According to DFT (PBE), LaFeS3 [R3m] has a formation enthalpy of -1.1 eV per atom.
According to LAK, NaGaSe2 [P-6m2] (remark: doubtful: it includes the strain energy of another functional's geometry) has a formation enthalpy of -0.3 eV per atom.
Experimentally, TiTe2 (P-3m1) has a formation enthalpy of -50.9 kcal/mol. At the DFT-LDA level, 1T-TiTe2 (remark: doubtful: it includes the strain energy of another functional's geometry) shows a formation enthalpy of -0.7 eV per atom.
At the PBEsol+D3 level, ordered In0.5Ga0.5N [P3m1] shows a formation enthalpy of -0.4 eV per atom.
According to DFT (PBEsol), PdNi3GeSi3 [Pm] has a formation enthalpy of -0.5 eV per atom.
According to SevenNet-0 (machine-learned potential), LiHAs2O6 [R32] (remark: doubtful: it includes the strain energy of another functional's geometry) has a formation enthalpy of -1.0 eV per atom.
According to LAK, Ti5ZrN6 [P-3m1] (remark: doubtful: it includes the strain energy of another functional's geometry) has a formation enthalpy of -1.8 eV per atom.
At the DFT (PBE) level, cubic perovskite PbHfO3 (started as Pm-3m) shows a formation enthalpy of -2.5 eV per atom.
At the MACE-MPA-0 (machine-learned potential) level, ordered MnSe0.75Te0.25 [Pmm2] shows a formation enthalpy of -0.3 eV per atom.
According to SevenNet-0 (machine-learned potential), HfTe2 [P-3m1] (remark: doubtful: it includes the strain energy of another functional's geometry) has a formation enthalpy of -0.8 eV per atom.
According to PBE+D3(BJ), CaCd2ZnO4 [P3m1] (remark: doubtful: it includes the strain energy of another functional's geometry) has a formation enthalpy of -1.6 eV per atom.
At the DFT-LDA level, Y3InP4 [Pm-3m] shows a formation enthalpy of -1.2 eV per atom.
In experiments on TiO2 (I41/amd), the formation enthalpy is -939.7 kJ/mol (anatase, 298 K). At the DFT (r2SCAN) level, anatase TiO2 [I41/amd] (started as anatase) shows a formation enthalpy of -3.4 eV per atom.
At the DFT (PBEsol) level, Cr3Si-type Ti3Hg shows a formation enthalpy of -0.2 eV per atom.
At the PET-MAD-S 1.6 (machine-learned potential) level, Sr2YTaF12 [C222] shows a formation enthalpy of -4.1 eV per atom.
Experimentally, CoPt (P4/mmm) has a formation enthalpy of -25 kJ/mol (thermochemical compilation). According to r2SCAN+rVV10, L11 CoPt (spins ferromagnetic) has a formation enthalpy of -0.1 eV per atom.
At the AM05 level, AuCuV2Te4 [P-6m2] (remark: doubtful: it includes the strain energy of another functional's geometry) shows a formation enthalpy of 0.0 eV per atom.
According to LAK, BeTeO4 [I-4] has a formation enthalpy of -1.6 eV per atom.
Measurements on Lu2O3 (Ia-3) find a formation enthalpy of -1880 kJ/mol. According to DFT (r2SCAN), cubic Lu2O3 (remark: doubtful: it includes the strain energy of another functional's geometry) has a formation enthalpy of -3.9 eV per atom.
At the DFT (PBE) level, SmRuSi [P4/nmm] shows a formation enthalpy of -0.7 eV per atom.
According to PET-OMat-S (machine-learned potential), Cu5NiSn2 [Pm] has a formation enthalpy of 0.0 eV per atom.
According to SevenNet-0 (machine-learned potential), Rb2PbO3 [Cmcm] has a formation enthalpy of -1.2 eV per atom.
At the DFT (PBEsol) level, TaTi2Al6 [C222] shows a formation enthalpy of -0.1 eV per atom.
According to DFT-LDA, PbGe3 [C2/m] has a formation enthalpy of 0.2 eV per atom.
According to DFT (PBEsol), AuAlSe2 [P3m1] has a formation enthalpy of -0.3 eV per atom.
According to MACE-MPA-0 (machine-learned potential), ordered Cs0.5Li0.5NbO3 [P4/mmm] has a formation enthalpy of -2.4 eV per atom.
At the SevenNet-l3i5 (machine-learned potential) level, Ba2SnRuO6 [Fm-3m] shows a formation enthalpy of -1.9 eV per atom.
At the DFT (r2SCAN) level, Pt6GaPb [P4/mmm] shows a formation enthalpy of -0.3 eV per atom.
At the PET-OMAD-S (machine-learned potential) level, Sn4PtSe10 [P-3m1] (remark: doubtful: it includes the strain energy of another functional's geometry) shows a formation enthalpy of -0.4 eV per atom.
At the PET-OMat-S (machine-learned potential) level, Ge2SeTe [Cm] (Cm order with 56% unlike pairs) shows a formation enthalpy of -0.2 eV per atom.
At the PBEsol+D3(BJ) level, NaCuGaS3 [Imm2] (remark: doubtful: it includes the strain energy of another functional's geometry) shows a formation enthalpy of -0.4 eV per atom.
At the DFT (PBEsol) level, GeSi9 [R3m] shows a formation enthalpy of 0.0 eV per atom.